Compound  Symmetry  Case  experiment  Method  Remark  Result
wolframite-type MgWO4  -  -  band gap = 4.06 eV (wolframite, direct, optical absorption)  DD-RSH-CAM  -  calculated smallest direct gap 6.015 eV
Ag2CdS4  #88  -  -  r²SCAN  -  formation energy -0.1 eV per atom
Mg2Ni4AsP3  #38  applied [100]–[001] shear of +1.8%  -  v2-sregTM  -  density of states within about 0.2 eV of the Fermi level 0.436 states/eV per atom
ordered Ge0.5Si4.5C  #25  uniaxial strain ∥ [100]: +0.8%  -  HSE06  -  volume 17 Å³ per atom
BaCaOSe  P63mc  -  -  BEEF-vdW  -  formation energy -2.4 eV per atom
Pb4As2ClBr  #10  -  -  r2SCAN+rVV10+SOC  -  volume 29 Å³ per atom
Cu2GaAlOSe3  #1  -  -  r²SCAN  -  formation energy -0.8 eV per atom
HgBe4S5  I-4m2  -2% uniaxial strain along [110]  -  r²SCAN  -  lattice constant a 3.509 Å; lattice constant c 26.35 Å; density 4.065 g/cm³; mean distance to the nearest neighbour 2.156 Å; shortest distance from Be to its first shell of neighbours 2.102 Å; longest distance from Be to its first shell of neighbours 2.130 Å
Sr2PtO4  #65  -  -  SevenNet-l3i5 (machine-learned potential)  -  shear modulus (Hill average) 41.69 GPa; Young's modulus (Hill average) 107.3 GPa; Poisson's ratio (Hill average) 0.287; longitudinal speed of sound in a polycrystal 4.835 km/s; transverse speed of sound in a polycrystal 2.643 km/s; elastic Debye temperature 339.5 K
Zn2Si  #225  +2% isotropic strain within the (001) plane  -  HSE12s  -  volume 18 Å³ per atom
RbCs4AuP2  #166  -  -  SCAN+rVV10  -  hole mass (harmonic mean over directions) 0.803 m_e
Ca2AuCu  #225  -  -  GGA-PBEsol  -  formation energy -0.4 eV per atom
Cs3KTe2  P-4m2  -  -  r²SCAN  -  density 3.372 g/cm³; mean distance to the nearest neighbour 3.795 Å; lattice constant a 6.228 Å; lattice constant c 8.798 Å; mean distance from the Te site to its 8 nearest neighbours 3.813 Å
zinc-blende BP  F-43m  -0.8% uniaxial strain along [001]  unstrained BP (F-43m): band gap = 2.1 eV  r2SCAN+rVV10  -  calculated band gap 1.2 eV
ZrSn3Se8  #10  -  -  OFR2  -  density of states within about 0.4 eV of the Fermi level 0.265 states/eV per atom
rock-salt BaO  -  -0.5% isotropic strain within the (110) plane  unstrained BaO (Fm-3m): highest zone-centre phonon = 146 cm⁻¹ (infrared TO mode)  GGA-PBEsol  without LO-TO splitting  highest zone-center phonon frequency 109 cm⁻¹
TlSe-type In0.5Ga0.5Te  -  +1% isotropic strain within the (110) plane  -  HSE06  -  volume 31 Å³ per atom
wurtzite MgTe  #186  ε_biax = +1.5% in the (0001) plane, all other strains zero  -  HSE06  without LO-TO splitting  highest zone-center phonon frequency 254 cm⁻¹
BTe  #166  -  -  RPA@r2SCAN  -  formation energy 0.1 eV per atom
Ru4NiPdAl4  #38  uniaxial strain ∥ [001]: -1.5%  -  MACE-MPA-0 (machine-learned potential)  -  energy relative to the unstrained cell 1.326 meV/atom; uniaxial stress, positive in tension -2.095 GPa
Zr2Bi  #139  -  -  GGA-PBEsol  -  density of states within about 0.2 eV of the Fermi level 0.812 states/eV per atom; elastic constant C11 126.3 GPa; elastic constant C12 98.95 GPa; elastic constant C13 84.58 GPa; elastic constant C33 168.9 GPa; elastic constant C44 -2.27 GPa
In2Ga2SSe3  #6  -3% isotropic strain within the (001) plane  -  DD-r2SCANH  -  calculated band gap 2.4 eV
Cd3Zn3S2Se4  Cm  -  -  r²SCAN  -  formation energy -0.8 eV per atom
PdRh2  I4/mmm  -  -  HSE06  -  elastic Debye temperature 395.8 K